PBE0 gives Ca₄Zr₃Nb₂F₃₀ in C2/m, #12 a volume of 19.8 Å³ per atom. r²SCAN+rVV10 gives RbNaO in P4/nmm, #129 a volume of 17.4 Å³ per atom. DFT (PBE) gives MoB₂O₆ in I4₁, #80 a volume of 27.9 Å³ per atom. r²SCAN+U predicts that K2NaNiF6 in Fm-3m has a volume of 13.8 Å³ per atom. r²SCAN+rVV10 gives delafossite AgCrO₂ in R3̄m, #166 a volume of 11.8 Å³ per atom. In the lab, it shows a volume of 11.90 Å³/atom (diffraction). r²SCAN+rVV10 predicts that BaCa₂Br₆ in C2/c, #15 has a volume of 33.8 Å³ per atom. r²SCAN+U gives Fe₂TiO₄ in C2/c, #15 a volume of 11.2 Å³ per atom. As measured, Fe2TiO4 (Fd-3m) has a volume of 11.14 Å³/atom (diffraction). DFT (r2SCAN) gives Y3Pt2Ga9 in Immm a volume of 18.3 Å³ per atom. DFT (r2SCAN) gives Ca₃NiMnO₆ in R3̄c, #167 a volume of 11.4 Å³ per atom. DFT (r2SCAN) gives CdIr₂O₆ in P3̄1m, #162 a volume of 12.3 Å³ per atom. DFT (r2SCAN) gives CuB3As2S2 in Pmn21 a volume of 14.0 Å³ per atom. DFT (r2SCAN) gives SrCo₃O₆ in C2/m, #12 a volume of 11.8 Å³ per atom.